Q: What does AM05 give for GaAlO$_2$ (space group R$\bar{3}$m) (-2.4% uniaxial strain along [1-100])?
A: The near-Fermi-level density of states (DOS, window half-width ≈ 0.2 eV) is 0.019 states/eV per atom, the strain-induced change in total energy is 6.225 meV/atom and the uniaxial stress (tension positive) is -7.833 GPa.

Q: What does GGA-PBEsol give for Ta$_3$Hg (space group Pm$\bar{3}$n) (remark: without LO-TO splitting)?
A: The maximum zone-center phonon frequency (no LO-TO splitting) is 207 cm-1.

Q: What does AM05 give for Ti$_3$RuPd$_4$ (space group P4/mmm) (remark: doubtful: it includes the strain energy of another functional's geometry)?
A: The E$_{form}$ is -0.6 eV per atom.

Task: estimate the GGA-PBEsol result for Mo$_3$SnS$_7$Te (space group P3m1) (+1% uniaxial strain along [1-100]).
Answer: near-Fermi-level density of states (DOS, window half-width ≈ 0.4 eV) 0.104 states/eV per atom

Task: estimate the GGA-PBEsol result for BeMg$_2$ZnSeTe$_3$ (space group Amm2).
Answer: direction-averaged hole mass m$_h$ (harmonic mean) 0.334 m0, G$_{VRH}$ 18.71 GPa, Young's modulus (Voigt–Reuss–Hill average) 49.56 GPa, Hill-averaged Poisson ratio 0.325 and polycrystalline longitudinal sound velocity 4.027 km s⁻¹

Task: estimate the HSE12 result for Ga$_6$AlP$_5$As$_2$ (space group R3m).
Answer: calculated minimum direct band gap 2.434 eV

Task: estimate the GGA-PBEsol result for Na$_2$PdH$_6$ (space group Fm$\bar{3}$m) (+2% uniaxial strain along [001]).
Answer: average volume per atom 11 Å3/atom

As measured, unstrained ZnSe (F-43m) has an electronic permittivity of 5.9 and a refractive index of 2.41 (at 10600 nm).
Q: What does PBEsol+U give for 2H-zinc(II) selenide (+1% uniaxial strain along [11-20])?
A: The lowest zone-center optical phonon frequency (negative if imaginary) is 51.58 cm-1, the ε$_∞$ (isotropic average) is 7.059 and the long-wavelength index of refraction (isotropic average) is 2.657.

Experiment gives MoCo3 (P63/mmc) a volume of 11.69 Å³/atom (diffraction).
Task: estimate the optPBE-vdW result for MoCo$_3$ (space group Pmmn).
Answer: average volume per atom 12 Å3/atom

Task: estimate the r²SCAN result for ScNb$_2$Zn$_6$ (space group P6/mmm).
Answer: calculated electronic band gap 0.0 eV

Q: What does HSE give for AgZnSn (space group P63mc)?
A: The calculated electronic band gap is 0.0 eV.

Task: estimate the sX-LDA result for ZrPd$_2$Cd (space group Fm$\bar{3}$m).
Answer: calculated electronic band gap 0.0 eV